With r²SCAN, we obtain for PuCo2 in Fd-3m a net spin moment of 2.2 μ_B/atom.

With rev-vdW-DF2, we obtain for monoclinic Na<sub>2</sub>PbBr<sub>4</sub> in C2/m (remark: doubtful: it includes the strain energy of another functional's geometry) a heat of formation of -1.4 eV/atom.

Calculations on Ag3GeF7 in R3m (on the lattice of Ag3TiF7) with LDA yield an electron effective mass m* of 0.44 m_e.

Calculations on cubic Ba<sub>6</sub>ZrO<sub>8</sub> in Fm-3m ([110], [001] shear strain component = +4.5%) with r²SCAN yield an E<sub>strained</sub> − E<sub>unstrained</sub> of 5.342 meV per atom and a shear stress of 1.817 GPa.

With LDA, we obtain for C6H6O7 in P212121 (at 1 GPa) a reciprocal of the direction-averaged inverse hole effective mass of 7.321 m_e.

Calculations on AgAuTl2Te8 in P-1 with GGA-PBEsol yield a crystal density of 8.336 g/cc, a mean nearest-neighbour (NN) spacing of 2.825 Å, an a-axis lattice constant of 6.759 Å, a length of lattice vector b of 6.862 Å, a lattice parameter c of 8.675 Å and a ⟨d⟩ from the Tl site to its 6 NNs of 3.072 Å.

With rev-vdW-DF2, we obtain for 1T-HfSe2 in P-3m1 a volume of 25 Å³/atom.

Experiment gives CO2 (Pa-3) at ambient pressure a volume of 14.82 Å³/atom (150 K, diffraction). With PET-MAD-S 1.6+D3(BJ) (machine-learned potential), we obtain for CO2-III in Cmce (at 2 GPa) a volume of 12 Å³/atom.

Calculations on triclinic Ag<sub>4</sub>Tl<sub>4</sub>S<sub>6</sub>TeSe in P1 with SevenNet-0 (machine-learned potential) yield a volume of 28 Å³/atom.

Calculations on rhombohedral Co<sub>3</sub>Ni<sub>2</sub>Cu<sub>2</sub> in R3m (P = 6 GPa) with GGA-PBEsol yield a volume of 10 Å³/atom.

With GGA-PBEsol, we obtain for Sc2MnC2 in C2/m a n(589 nm) of 2.981, a n(193 nm) of 1.507 and a 193 nm extinction coefficient of 1.810.

In the lab, unstrained Ti5Te4 (tetragonal, I4/m) shows a = 10.164, c = 3.772 Å. Calculations on tetragonal Ti<sub>5</sub>Te<sub>4</sub> in I4/m (uniaxial strain ∥ [110]: -1%) with r²SCAN yield a lattice parameter c of 3.766 Å, a crystal density of 6.400 g/cc, a mean nearest-neighbour (NN) spacing of 2.791 Å, a shortest Te–neighbor distance in the first coordination shell of 2.776 Å, a longest Te bond length in the first coordination shell of 2.898 Å and a mean ε<sub>trans</sub> of 0.301 %.

Calculations on Ru6BSi2 in P-62m with PET-OMat-S (machine-learned potential) yield a volume of 13 Å³/atom.

Calculations on tetragonal CoNi<sub>3</sub> in I4/mmm with GGA-PBEsol (remark: without LO-TO splitting) yield a highest-frequency Γ mode without LO–TO splitting of 291 cm⁻¹.

With r²SCAN, we obtain for AgAuZnSiTe4 in I-4 a Hill shear modulus of 17.68 GPa, a Hill Young's modulus E<sub>H</sub> of 47.53 GPa, an elastic tensor component C<sub>11</sub> of 64.59 GPa, an elastic tensor component C<sub>12</sub> of 41.71 GPa and an elastic tensor component C<sub>13</sub> of 44.00 GPa.

Calculations on triclinic C<sub>10</sub>H<sub>14</sub>FeN<sub>4</sub>O<sub>12</sub> in P-1 (P = 2 GPa) with B1WC yield a computed electronic band gap of 1.6 eV.

With MACE-MPA-0 (machine-learned potential), we obtain for tetragonal MgZnHg<sub>2</sub>Te<sub>4</sub> in I-42m (under biaxial strain of +1% in the (001) plane) a volume of 35 Å³/atom.

With GGA-PBEsol, we obtain for Co2AgAl3 in P3m1 a DOS within ~0.2 eV of E<sub>F</sub> of 0.664 states/eV per atom, a spin polarization P close to the Fermi level of -47.06 %, a largest on-site spin moment of 1.790 Bohr magnetons, a magnetocrystalline anisotropy energy (positive for an easy axis) of 0.049 meV per atom, a magnetocrystalline anisotropy constant K (K > 0 for an easy axis) of 0.562 MJ/m³ and an element-resolved orbital moment for the most magnetic element of 0.096 Bohr magnetons.

With SCAN+rVV10, we obtain for monoclinic Na<sub>4</sub>NiO<sub>4</sub> in C2/m (remark: doubtful: it includes the strain energy of another functional's geometry) a heat of formation of -1.4 eV/atom.

Calculations on tetragonal ZrAu<sub>4</sub> in I4/m (under biaxial strain of +2% in the (001) plane) with MACE-MPA-0 (machine-learned potential) yield an E<sub>strained</sub> − E<sub>unstrained</sub> of 4.180 meV per atom and an average in-plane normal stress (+ tensile, − compressive) of 1.735 GPa.

With AM05, we obtain for orthorhombic K<sub>2</sub>CdSiTe<sub>4</sub> in Fmm2 (remark: doubtful: it includes the strain energy of another functional's geometry) a heat of formation of -0.6 eV/atom.

With LDA, we obtain for monoclinic C<sub>2</sub>H<sub>6</sub>N<sub>4</sub>Se<sub>2</sub> in P2<sub>1</sub>/c (under biaxial strain of +1% in the (001) plane) a reciprocal of the direction-averaged inverse hole effective mass of 1.371 m_e.

Calculations on cubic PuGa<sub>3</sub> in Pm-3m with PET-OMat-S (machine-learned potential) yield a Hill shear modulus of 39.89 GPa, a Hill Young's modulus E<sub>H</sub> of 99.10 GPa, a frequency of the highest optical mode at Γ in the computed cell of 170.3 cm⁻¹, a ν<sub>VRH</sub> of 0.242, a longitudinal wave velocity of the polycrystalline aggregate of 3.494 km s⁻¹ and a polycrystalline shear wave velocity of 2.039 km s⁻¹.

Calculations on Sc3InO in Pm-3m (+1.5% uniaxial strain along [111]) with OFR2 yield a volume of 17 Å³/atom.